Calculated properties

## hafnium cobalt telluride Hf6CoTe2 (P-62m, #189)
DFT-LDA results
average volume per atom: 19.3 Å³ per atom

## strontium vanadium oxide Sr2V3O8 (C2/m, #12)
MACE-MPA-0 (machine-learned potential) results
average volume per atom: 13.7 Å³ per atom

## ordered ZnSiAs1.5Sb0.5 (C2, #5)
DFT-LDA results
average volume per atom: 22.4 Å³ per atom

## SnGe8Si3 (P3m1)
MACE-MPA-0 (machine-learned potential) results
average volume per atom: 23.6 Å³ per atom

## Mn-Ga compound Mn2Ga3 (P4/m, #83), spins ferromagnetic
DFT (r2SCAN) results
remark: doubtful
average volume per atom: 14.3 Å³ per atom

## C2HCl5 (Pnma, #62), +1.6% uniaxial strain along [001]
r2SCAN+D4 results
average volume per atom: 21.5 Å³ per atom

## carbon diselenide (P42/mnm, #136), at 1.5 GPa
r2SCAN+D4 results
average volume per atom: 26.3 Å³ per atom

## chalcopyrite LiGaTe2 (I-42d)
DFT (PBEsol) results
average volume per atom: 29.4 Å³ per atom

## Ti-Nb-W-Al compound TiNbW2Al12 (Pmmm, #47)
DFT (PBEsol) results
average volume per atom: 15.2 Å³ per atom

## Co-Pt-Cu-Al compound CoPt2Cu2Al (Fmm2, #42), at 6 GPa
PET-OMat-S (machine-learned potential) results
average volume per atom: 13.4 Å³ per atom

## In4ZrTe4 (P-1)
PET-OMAD-S+D3(BJ) (machine-learned potential) results
average volume per atom: 27.7 Å³ per atom

## Cd-Cu compound Cd6Cu (R-3, #148)
AM05 results
remark: doubtful: it relaxed to a cell whose proportions differ from the given one's by over 8%
average volume per atom: 19.5 Å³ per atom

## Mg2Hg2S3Se (Cmm2)
GAM results
average volume per atom: 26.4 Å³ per atom

## scotlandite (lead(II) sulfite)
DFT-LDA results
average volume per atom: 13.7 Å³ per atom
measured: volume 14.77 Å³/atom (diffraction)

## HfMn2Ni9 (I4/mmm), I4/mmm order with 56% unlike pairs
PET-OMat-S (machine-learned potential) results
average volume per atom: 11.8 Å³ per atom

## PtSbS (P213), at 6 GPa
hybrid DFT (HSE06) results
average volume per atom: 19.0 Å³ per atom

## AuC2N3 (Cmcm, #63)
PET-MAD-S 1.6+D3(BJ) (machine-learned potential) results
average volume per atom: 13.6 Å³ per atom

## ilmenite cadmium metastannate (R-3, #148), +1.2% uniaxial strain along [1-100]
PET-MAD-S 1.6 (machine-learned potential) results
average volume per atom: 13.0 Å³ per atom

## Co-Ag-Cu compound Co2Ag2Cu3 (I4mm, #107)
PET-OMat-S (machine-learned potential) results
average volume per atom: 13.3 Å³ per atom

## BaSrHg2Sb2 (P-3m1)
DFT (PBEsol) results
average volume per atom: 30.5 Å³ per atom

## Mn-Fe-Pd-Ni compound Mn3FePd2Ni6 (Pmm2, #25)
DFT (PBEsol) results
average volume per atom: 11.8 Å³ per atom

## strontium indium oxide Sr6In2O (Fm-3m, #225), -1% uniaxial strain along [111]
DFT (PBEsol) results
average volume per atom: 32.4 Å³ per atom

## KNCO (R3m)
PET-OMat-S (machine-learned potential) results
average volume per atom: 21.0 Å³ per atom

## Ti-Co-Al compound TiCo2Al5 (P2/m, #10)
DFT-LDA results
average volume per atom: 13.3 Å³ per atom